Calculated properties

Task: estimate the GGA-PBE result for Sc2Ni3C6 in Cmmm.
Answer: net spin moment 0.00 Bohr magnetons per atom

Task: estimate the r²SCAN result for CuAgCo in Imm2, No. 44.
Answer: net spin moment 0.59 Bohr magnetons per atom

Task: estimate the GGA-PBEsol result for TiCrSiN in R3m, No. 160 (-2% biaxial strain parallel to (0001)).
Answer: net spin moment 0.11 Bohr magnetons per atom

Task: estimate the LDA+U result for RuCuBaYO$_5$ in P4mm, No. 99.
Answer: net spin moment 0.00 Bohr magnetons per atom

Q: What does HSE give for MnPSe3 in R-3 (at 8 GPa)?
A: The net spin moment is 0.00 Bohr magnetons per atom.

Q: What does rev-vdW-DF2 give for Re$_4$S$_3$Se$_3$Te$_2$ in P3m1, No. 156 (constrained to the W$_4$S$_3$Se$_3$Te$_2$ lattice)?
A: The net spin moment is 0.04 Bohr magnetons per atom.

Q: What does GGA-PBEsol give for Pd$_6$FeMn in P4/mmm, No. 123 (+0.75% biaxial strain parallel to (001))?
A: The net spin moment is 1.09 Bohr magnetons per atom.

Task: estimate the GGA-PBE result for GdNa$_3$Br$_6$ in R3, No. 146 (ε = +1.5% along [0001], all other strain components zero).
Answer: net spin moment 0.70 Bohr magnetons per atom

Q: What does TPSS give for Ni$_5$Pd$_4$Fe$_2$Mn in Pmm2, No. 25?
A: The net spin moment is 1.19 Bohr magnetons per atom.

Task: estimate the r²SCAN result for NiAs-type chromium antimonide in P6$_3$/mmc, No. 194.
Answer: net spin moment 1.55 Bohr magnetons per atom

Q: What does GGA-PBEsol give for GaPdCo$_6$N$_2$ in P4/mmm, No. 123 ([110], [001] shear strain component = +1.5%)?
A: The net spin moment is 0.67 Bohr magnetons per atom.

Task: estimate the LDA result for Ni$_2$Pt$_5$CoFe$_2$ in P4mm, No. 99 (+1% biaxial strain parallel to (100)).
Answer: net spin moment 1.06 Bohr magnetons per atom

Task: estimate the LDA result for Al$_8$Fe$_4$Y in I4/mmm, No. 139.
Answer: net spin moment 0.34 Bohr magnetons per atom

Task: estimate the LDA result for MnMo in Cmmm, No. 65 (-0.5% strain applied along the [100] axis).
Answer: net spin moment 0.62 Bohr magnetons per atom

Q: What does r²SCAN give for CoCs$_3$O$_3$ in P2$_1$/c, No. 14?
A: The net spin moment is 0.57 Bohr magnetons per atom.

Task: estimate the r²SCAN result for V$_3$Mn$_3$YGe$_6$ in P6mm, No. 183.
Answer: net spin moment 0.57 Bohr magnetons per atom

Q: What does LDA give for BiFe in Cmcm, No. 63 (remark: not the ground state)?
A: The net spin moment is 0.00 Bohr magnetons per atom.

Q: What does r2SCAN+rVV10 give for Ni$_2$Co$_4$Fe$_3$Si$_3$ in P$\bar{3}$m1, No. 164 (+2% biaxial strain parallel to (0001))?
A: The net spin moment is 1.32 Bohr magnetons per atom.

Task: estimate the GGA-PBEsol result for CrTlF$_3$ in P4/mmm, No. 123 (constrained to the KCrF$_3$ lattice).
Answer: net spin moment 0.80 Bohr magnetons per atom

Task: estimate the GGA-PBEsol result for L12-ordered PtFe$_3$.
Answer: net spin moment 1.97 Bohr magnetons per atom
Experiment gives Fe0.75Pt0.25 (alloy, Fm-3m) a saturation moment per atom of 2.2 μB (magnetization).

Q: What does GGA-PBE give for MnRhAuSn in F-43m (at 15 GPa)?
A: The net spin moment is 0.97 Bohr magnetons per atom.

Task: estimate the GGA-PBEsol result for CuNaRbBr$_4$ in I$\bar{4}$m2, No. 119 (remark: doubtful).
Answer: net spin moment 0.06 Bohr magnetons per atom

Task: estimate the r²SCAN result for PbCrSTe in R3m, No. 160 (remark: not the ground state).
Answer: net spin moment 0.76 Bohr magnetons per atom

Q: What does PBE+U give for VMn$_6$HgO$_{12}$ in P$\bar{1}$, No. 2?
A: The net spin moment is 1.25 Bohr magnetons per atom.

Q: What does WC give for strontium copper tungstate in Fm$\bar{3}$m, No. 225 (remark: doubtful: the run may have ended in a false, metastable or unconverged electronic or spin state)?
A: The net spin moment is 0.00 Bohr magnetons per atom.

Task: estimate the GGA-PBE result for NiAlCo$_2$ in Pmmm, No. 47.
Answer: net spin moment 0.68 Bohr magnetons per atom

Task: estimate the GGA-PBE result for Ni$_2$LiSi$_3$ in I4$_1$/amd, No. 141.
Answer: net spin moment 0.00 Bohr magnetons per atom

Q: What does GGA-PBEsol give for CrMnO4 in Cmmm (at 10 GPa)?
A: The net spin moment is 0.15 Bohr magnetons per atom.
Experimentally, Mn0.5Cr0.5O2 (alloy, orthorhombically distorted rutile, CaCl2 type, Pnnm) at ambient pressure has a saturation moment per atom of 0.107 μB.

Q: What does GGA-PBE give for Fe$_2$LaSrO$_6$ in R32, No. 155?
A: The net spin moment is 0.66 Bohr magnetons per atom.

Task: estimate the GGA-PBE result for GaCr$_3$O in Pm$\bar{3}$m, No. 221 (constrained to the Cr$_3$GaN lattice).
Answer: net spin moment 0.06 Bohr magnetons per atom

Q: What does GGA-PBEsol give for Ni$_3$Co$_3$FeMn in P4mm, No. 99 (+0.75% biaxial strain parallel to (001))?
A: The net spin moment is 1.36 Bohr magnetons per atom.

Task: estimate the GGA-PBE result for PdNi in R$\bar{3}$m, No. 166.
Answer: net spin moment 0.50 Bohr magnetons per atom